Computed values

## Sr2CaRh (Pnma, no. 62)
r2SCAN+rVV10 results
heat of formation: -0.19 eV atom⁻¹

## Th5C (R-3m, no. 166)
r2SCAN results
rigidity modulus: 41 GPa
E: 99 GPa

## BiNiSe (P2_13, no. 198)
r2SCAN results
atomic volume: 20.1 Å^3/atom

## V8Ru (I4/mmm, no. 139)
r2SCAN results
heat of formation: -0.17 eV atom⁻¹

## Ba2Ru3O8 (C2/m, no. 12)
HSE06 results
calculated minimum direct band gap: 1.95 eV

## K2LiVO4 (C2/m, no. 12)
HSE06 with spin-orbit coupling results
calculated band gap: 5.65 eV

## half-Heusler TiPdSn (F-43m, no. 216)
HSE06 results
calculated band gap: 0.74 eV

## Mg3HgS4 (Pmn21), temperature: 300
Boltzmann equation in r2SCAN results
directionally averaged lattice thermal conductivity κL at 300 K from the r2SCAN phonon BTE: 3.92 W/(m·K)
lowest directional κL at 300 K (r2SCAN, phonon BTE): 3.37 W/(m·K)
lattice thermal conductivity anisotropy ratio κ_max/κ_min at 300 K (BTE, r2SCAN): 1.25
mean fractional phonon linewidth ⟨Γ/ω⟩ at T = 300 K from r²SCAN: 1.9 %
wave-like tunneling fraction of the lattice thermal conductivity at 300 K calculated with r2SCAN: 5.23 %

## Y2ZnN (Cmcm)
r2SCAN results
electron-phonon resistivity at 300 K along the direction of highest conductivity: 25.67 μΩ-cm

## In4SbS8 (F-43m), (111) surface
r2SCAN+rVV10 results
surface energy γ: 0.44 J m⁻²

## Y2NiMnO6 (YNMO) (P2_1/c, no. 14)
HSE06, on the structure from r2SCAN+U results
electronic contribution to the dielectric constant: 5.29

## Sc5Si2Te2 (Cmce, no. 64)
PBEsol results
full-QHA αV/3 at 300 K (PBEsol): 12.5 10⁻⁶/K
proportion of the positive thermal expansion contribution cancelled by negative-Grüneisen phonons at 300 K in PBEsol: 0.00 %

## Th2IrBr2 (R-3m, no. 166)
r2SCAN results
difference in reflectivity between polarization directions at a wavelength of 633 nm: 16 points

## ZrSi2-type hafnium disilicide
r2SCAN results
atomic volume: 16.2 Å^3/atom
experimental value: volume = 16.23 Å³/atom (diffraction)

## NbW2Mo8 (C2/m, no. 12), (40-3) surface
r2SCAN results
electron work function: 4.53 eV

## Li3Ni4SbO8 (C2/m, no. 12)
r2SCAN+U results
rigidity modulus: 80 GPa
E: 202 GPa